## B2 IrSc
PET-OMAD-S (machine-learned potential) results
formation energy from the elements: -1.0 eV atom⁻¹
experiment: formation enthalpy -180 kJ/mol (give or take 0.031, by direct synthesis calorimetry)

## Br2Cl4OsRb2 (101) (I4/mmm), 11.6 Å film
r2SCAN meta-GGA results
ionisation energy: 5.2 eV

## Ni2B (I4/mcm)
r2SCAN meta-GGA results
DOS within ~0.4 eV of E_F: 0.619 states/eV per atom

## rock-salt NY (Fm-3m), Zr-for-Y substitution, 1 in 27
r2SCAN+D3(BJ)+SOC results
remark: doubtful: it includes the strain energy of another functional's geometry
ΔE_sub: -0.4 eV

## CaZnOS (P63mc), (11-20) surface, 7.5 Å film
r2SCAN meta-GGA results
surface formation energy: 0.8 J m-2

## Hf2PdAu3 (P4mm)
vdW-DF2 results
DOS within ~0.4 eV of E_F: 0.362 states/eV per atom

## BMg (11-20) (R-3m), 9.4 Å film
DFT-LDA results
work function: 4.1 eV

## InPt8 (100) (I4/mmm), 4.2 Å film
HSE12s results
calculated bandgap energy: 0.0 eV

## Pb7S6Te (R-3m)
r2SCAN meta-GGA results
formation energy from the elements: -0.7 eV atom⁻¹

## Cu2AlBSe4 (I-4), (100) surface, 8.1 Å film
HSE06 hybrid DFT results
remark: doubtful: the cells may differ in a second way, such as a distortion that only some of them made, so their differences needn't come from the stated change
ionisation energy: 6.1 eV

## MgCd3STe3 (P3m1), (11-20) surface, 11.1 Å film
HSE06 hybrid DFT results
⟨d_NN⟩: 2.665 angstrom
film thickness t from the outermost nuclear positions: 9.734 angstrom
shortest interatomic distance: 2.384 angstrom

## Mn2B (Fddd), (010) surface, 7.1 Å film
DFT-LDA results
remark: doubtful: it includes the strain energy of another functional's geometry
surface formation energy: 4.3 J m-2